Task: estimate the rev-vdW-DF2 result for PdSe$_{2}$ (Pa-3) (+2.4% uniaxial strain along [001]).
Answer: volume per atom 20.2 Å^3/atom
Measurements on unstrained PdSe2 (Pbca) find a volume of 21.20 Å³/atom (diffraction).

Task: estimate the MACE-MPA-0+D3(BJ) (machine-learned potential) result for ScIn$_{2}$GaO$_{6}$ (R3) (-0.8% uniaxial strain along [11-20]).
Answer: volume per atom 11.8 Å^3/atom

Task: estimate the PET-OMat-S (machine-learned potential) result for In3Ga3Al2P8 (P3m1).
Answer: volume per atom 22.9 Å^3/atom

Q: What does WC give for VNbCN (P-6m2)?
A: The volume per atom is 11.6 Å^3/atom.

Task: estimate the PET-OMAD-S (machine-learned potential) result for β-LiAl (+3% uniaxial strain along [001]).
Answer: volume per atom 15.9 Å^3/atom

Task: estimate the DFT (PBE) result for paraelectric LiNbO$_{3}$.
Answer: volume per atom 10.9 Å^3/atom
Measurements on LiNbO3 (R-3c) find a volume of 10.29 Å³/atom (diffraction).

Q: What does DFT (PBEsol) give for TaNb2P3 (I4/mmm)?
A: The volume per atom is 15.8 Å^3/atom.

Task: estimate the DFT (PBE) result for ordered W$_{0.75}$Mo$_{0.25}$O$_{3}$ (P4) (+1% uniaxial strain along [001]).
Answer: volume per atom 13.9 Å^3/atom